DFT results

ScNiCuZn [F4̄3m, no. 216] by PBEsol (remark: without LO-TO splitting) -> highest zone-center phonon frequency 267 cm⁻¹
Ti₃NiCu₈ [P3̄m1, no. 164] by PBEsol -> bulk modulus 152 GPa
CaZnGe [P4/nmm] by PBEsol (remark: doubtful) -> Drude plasma energy (mean over directions) 2.681 eV, Drude plasma energy (in the basal plane) 3.148 eV, Drude plasma energy (along c) 1.319 eV, resistivity times mean free path, ρλ (along c) 79.76 10⁻¹⁶ Ω m²
Ni4PdPt3 [I4/mmm] by r2SCAN -> density of states within about 0.2 eV of the Fermi level 0.976 states/eV per atom, spin polarisation near the Fermi level -62.98 %, largest spin moment on one atom 0.955 μB
SnWS₄ [P2/m, no. 10] by r²SCAN+rVV10 -> density 5.627 g/cm³, mean distance to the nearest neighbour 2.435 Å, lattice constant a 5.655 Å, lattice constant b 3.457 Å, lattice constant c 6.508 Å, β of the conventional cell 92.32 °
MgZn₃Se₃Te [Amm2, no. 38], ε_biax = -3% in the (001) plane by PBEsol -> energy relative to the unstrained cell 9.527 meV/atom, mean in-plane stress, positive in tension -2.116 GPa
Al4ZrSiO10 [Amm2] by r2SCAN -> hole mass (harmonic mean over directions) 1.348 m_e, highest zone-centre vibration of the computed cell 931.6 cm⁻¹, energy of mixing from Al2SiO5 and Al2ZrO5 in the Cmcm structure 23.28 meV/atom
NaLiIn2Te4 [I-4], +4.5% shear strain between [001] and [100] by PBEsol -> static dielectric constant 10
HfO2 [P42/nmc], +4.5% uniaxial strain along [001] by DD-RSH-CAM -> calculated band gap 7.4 eV [measured: unstrained HfO2 (monoclinic, P21/c): band gap = 5.7 eV]
MoC [Cmcm, no. 63] by LDA (VWN) -> density of states within about 0.2 eV of the Fermi level 0.508 states/eV per atom, mean Fermi velocity 5.783 10⁵ m/s
CdGa₄Bi₄Se [R3m, no. 160] by r2SCAN (remark: without LO-TO splitting) -> highest zone-center phonon frequency 223 cm⁻¹
MgPb2Ge2S5 [R3m] by LDA (remark: doubtful: it includes the strain energy of another functional's geometry) -> formation energy -0.6 eV per atom
BaPdO₃ [P6₃mc, no. 186] by evGW@r²SCAN -> calculated band gap 3.9 eV
PdCu₂ [P3̄m1, no. 164] by SevenNet-0 (machine-learned potential) (remark: without LO-TO splitting) -> highest zone-center phonon frequency 203 cm⁻¹
PtN₂O₂ [R3̄m, no. 166], ε_biax = +4.5% in the (0001) plane by HSE06+D3 (remark: doubtful: two programs disagree under rev-vdW-DF2) -> lattice constant c 23.74 Å
Rb₂PbZnF₆ [Fm3̄m, no. 225] by r²SCAN+rVV10 -> volume 17 Å³ per atom
KBaTi2O6 [Fm-3m] by LDA -> net magnetic moment 0.0 μB per atom
WNbCSi [Pmm2, no. 25], with the lattice vectors of WMoCSi by HSE06 -> calculated band gap 0.0 eV
Mg₃Al₃Sb₃SO₂ [Cm, no. 8] by r²SCAN+D3(BJ) -> volume 22 Å³ per atom
Cu4Si [I4/m] by r²SCAN+rVV10 -> formation energy -0.1 eV per atom
SrCaBr₄ [P2/m, no. 10] by HSE06+D3 -> highest zone-centre vibration of the computed cell 214.3 cm⁻¹
Mg2CaBN3 [P63/mmc], -0.5% biaxial strain in the (0001) plane by HSE06 -> volume 14 Å³ per atom
Pt₃TeSOSe₃ [Cm, no. 8] by rev-vdW-DF2 (remark: doubtful: it includes the strain energy of another functional's geometry) -> formation energy -0.4 eV per atom
CsSrBiBr₆ [P312, no. 149], ε_biax = -1.6% in the (112̄0) plane by PBEsol -> calculated band gap 3.6 eV
Al₅P₂AsBi₂ [I4̄m2, no. 119] by PBEsol -> lowest optical phonon at the zone centre (negative if imaginary) 29.64 cm⁻¹
Cd₂PdPtH₈ [C2/m, no. 12] by r2SCAN -> density 7.406 g/cm³, mean distance to the nearest neighbour 1.709 Å, lattice constant a 8.992 Å, lattice constant b 4.666 Å, lattice constant c 6.006 Å, β of the conventional cell 108.0 °
Nb₄VGe [Amm2, no. 38] by PBEsol -> volume 16 Å³ per atom
TaNbRu₂ [P4/mmm, no. 123] by PET-OMAD-S (machine-learned potential) -> shear modulus (Hill average) 75.81 GPa, Young's modulus (Hill average) 205.4 GPa, elastic constant C11 376.3 GPa, elastic constant C12 146.9 GPa, elastic constant C13 189.0 GPa, elastic constant C33 325.1 GPa
Zn₂SiO₄-III, sheared by +3% between the [001] and [010] axes by PBEsol -> energy relative to the unstrained cell 1.413 meV/atom, shear stress 1.214 GPa
Co₄N [Pm3̄m, no. 221], ε_biax = -1.5% in the (111) plane by PBEsol+DMFT -> largest lasting moment of a d shell in the paramagnet 1.707 μB, largest instantaneous moment of a d shell 1.916 μB, mass enhancement of the quasiparticles 3.305
TiV₂CN₂ [Cm, no. 8] by r2SCAN -> formation energy -1.0 eV per atom
2H-SiC, sheared by +4.5% between the [11̄00] and [112̄0] axes by r²SCAN+D4 (remark: without LO-TO splitting) -> highest zone-center phonon frequency 853 cm⁻¹ [measured: unstrained SiC (3-layer polytype, F-43m): highest zone-centre phonon = 795 cm⁻¹ (Raman)]